DFT results

crystal	space group	case	method	result	measured
cubic Pd2As	Fm-3m, cubic	-	r²SCAN	average volume per atom 16.9 Å^3/atom	Pd2As (Cmc21): volume = 14.98 Å³/atom (diffraction)
monoclinic bismuth chromite	-	-	r²SCAN+U	formation energy from the elements -1.85 eV per atom	-
NaCl-type strontium sulphide	-	-	diffusion Monte Carlo on cohesion (with LDA's fixed nodes)	DMC cohesive energy 4.76 eV per atom	cohesive energy = 4.65 eV per atom (from formation heats)
monoclinic cadmium oxalate	P2_1/c, monoclinic	-	r²SCAN	ρ 4.03 g/cm³; ΔE vs. competing phases 86 meV/atom; cohesive energy 5.23 eV per atom	-
MgBe2F6	C2	-	PBE	formation energy from the elements -3.31 eV per atom	-
V2O3H(OH)2	C2/m	-	r²SCAN+rVV10	ρ 3.70 g/cm³; ΔE vs. competing phases 27 meV/atom; cohesive energy 5.07 eV per atom; total density of states (TDOS) at EF 0.31 per eV per atom	density = 3.53 g/cm³ (häggite, from X-ray cell)
tetragonal MgZn2BeTe4	I-4, tetragonal	-	HSEsol	calculated band gap Eg 2.77 eV	-
Pb29O50	C2/m	-	r²SCAN+rVV10	magnetic moment 0.00 μB/atom	-
NiC4N3	Fmmm	-	r²SCAN+rVV10	min. optical phonon freq. (Γ point) 55 cm-1; maximum zone-center phonon frequency with LO-TO splitting 2293 cm-1	-
ScIr3B2	P6/mmm	no spin	r²SCAN	formation energy from the elements -0.68 eV per atom	-
cubic Fe3PtN	Pm-3m, cubic	-	r²SCAN+rVV10, quasi-harmonic to first order	direction-averaged linear expansion coefficient αL(300 K) computed with the r2SCAN functional 13.5 ×10⁻⁶ K⁻¹; average linear thermal expansion coefficient from 300 to 1000 K calculated with r2SCAN 14.7 ×10⁻⁶ K⁻¹; mode-averaged Grüneisen parameter at 300 K calculated with the r²SCAN functional 2.77; isochoric temperature derivative of pressure at 300 K from r2SCAN 8.89 MPa/K	-
orthorhombic LaPtTe	Pnma, orthorhombic	-	PBE	formation energy from the elements -1.06 eV per atom	-
LiNiPd2	P2/m	-	r²SCAN	ρ 8.69 g/cm³; ΔE vs. competing phases 89 meV/atom; cohesive energy 3.78 eV per atom; total density of states (TDOS) at EF 0.50 per eV per atom	-
tetragonal chromium trifluoride	P4_2/mnm, tetragonal	-	r²SCAN+U	calculated band gap Eg 3.51 eV	-
tetragonal NdRhAs	I4_1md, tetragonal	-	r²SCAN	formation energy from the elements -1.24 eV per atom	-
tetragonal VFe2Ru	P4mm, tetragonal	-	r²SCAN	calculated band gap Eg 0.00 eV	-
monoclinic Rb3Mn2Fe2S6	C2/m, monoclinic	-	r²SCAN	average volume per atom 25.6 Å^3/atom	-
orthorhombic RuOCl2	Immm, orthorhombic	-	r²SCAN+rVV10	ρ 4.30 g/cm³; ΔE vs. competing phases -32 meV/atom; cohesive energy 4.03 eV per atom	-
orthorhombic KNaCdTe2	Cccm, orthorhombic	-	HSE06	calculated direct band gap 2.20 eV	-
CsTlOF2	P4/mmm	-	r²SCAN	magnetic moment 0.00 μB/atom	-
tetragonal Ca2ThMn4Ge4	I4/mmm, tetragonal	-	r²SCAN	formation energy from the elements -0.60 eV per atom	-
hexagonal W2MoTe6	P-62m, hexagonal	-	r²SCAN+D4	magnetic moment 0.00 μB/atom	-
rhombohedral LuCrVO7	R3, rhombohedral	-	r²SCAN+U	formation energy from the elements -2.49 eV per atom	-
tetragonal Fe3Zn	P4/mmm, tetragonal	-	r²SCAN	magnetic moment 1.95 μB/atom	-